Calculated properties

According to PET-OMat-S (machine-learned potential), In$_{3}$AlNSb$_{3}$ (space group No. 25) has a volume of 28.7 A^3/atom. At the LAK level, TaW$_{2}$CN$_{2}$ (space group No. 156) shows a volume of 10.8 A^3/atom. At the SevenNet-l3i5 (machine-learned potential) level, In$_{2}$CTe (space group No. 160) (ε_[0001] = -0.75%, uniaxial) shows a volume of 25.1 A^3/atom. According to PET-MAD-S 1.6 (machine-learned potential), NbTaGa$_{6}$ (space group No. 12) has a volume of 15.6 A^3/atom. According to AM05, TiAl (space group No. 187) (at a pressure of 8 GPa) has a volume of 15.3 A^3/atom. At the DFT (PBEsol) level, Ag$_{2}$PbGeTe$_{4}$ (space group No. 40) (-0.8% biaxial strain parallel to (001)) shows a volume of 29.5 A^3/atom. According to DFT (LDA), cubic ZrO$_{2}$ (space group No. 225) has a volume of 10.6 A^3/atom. Experiment gives ZrO2 (Fm-3m) a volume of 10.99 Å³/atom (diffraction). According to DFT (PBEsol), Ga$_{3}$N$_{2}$As (space group No. 156) (+0.5% biaxial strain parallel to (0001)) has a volume of 14.8 A^3/atom. According to MACE-MPA-0 (machine-learned potential), Mn2Rh3Ni3 (space group P-4m2) has a volume of 12.9 A^3/atom. According to DFT (r2SCAN), rock-salt LaSb (at a pressure of 2 GPa) has a volume of 34.1 A^3/atom. When LaSb (Fm-3m) at ambient pressure is measured, the volume is 34.35 Å³/atom (diffraction). At the DFT (PBEsol) level, HfNbO4 (space group P21) shows a volume of 10.6 A^3/atom. At the optB88-vdW level, cubic SrTiO$_{3}$ shows a volume of 12.1 A^3/atom. Experimentally, it has a volume of 11.85 Å³/atom (diffraction). At the PET-OMat-S (machine-learned potential) level, SnPb$_{3}$ (space group No. 225) shows a volume of 31.2 A^3/atom. According to PET-OMat-S (machine-learned potential), La$_{2}$TiBiO$_{6}$ (space group No. 123) has a volume of 15.2 A^3/atom. At the PBEsol+D3 level, Cu2InAlSe4 (space group P-3m1) shows a volume of 23.2 A^3/atom. At the DFT (PBEsol) level, SrCl2 (space group Pnnm) shows a volume of 32.5 A^3/atom. Measurements on SrCl2 (Fm-3m) find a volume of 28.23 Å³/atom (diffraction). According to DFT (PBE), GaN has a volume of 11.8 A^3/atom. When it is measured, the volume is 11.52 Å³/atom (diffraction). At the r2SCAN+D3(BJ) level, 2H-NbSe$_{2}$ shows a volume of 22.3 A^3/atom. In the lab, NbSe2 (P63/mmc) shows a volume of 21.44 Å³/atom (diffraction). At the DFT (LDA) level, PbGePBr (space group No. 31) shows a volume of 23.9 A^3/atom. According to rigid-ion Morse (force field), Sn3SiO8 (space group Cmmm) (at 15 GPa) has a volume of 10.4 A^3/atom. At the DFT (LDA) level, rock-salt MgS (space group No. 225) (-1% biaxial strain parallel to (001)) shows a volume of 16.7 A^3/atom. In the lab, unstrained MgS (Fm-3m) shows a volume of 17.61 Å³/atom (diffraction). According to GFN1-xTB (tight binding), Al$_{3}$P$_{2}$As (space group No. 44) has a volume of 21.4 A^3/atom. At the SevenNet-l3i5 (machine-learned potential) level, Ni$_{2}$Zn$_{2}$SbAs (space group No. 99) shows a volume of 15.4 A^3/atom. According to PBE+U, Cs$_{2}$CuAsF$_{6}$ (space group No. 123) has a volume of 18.7 A^3/atom.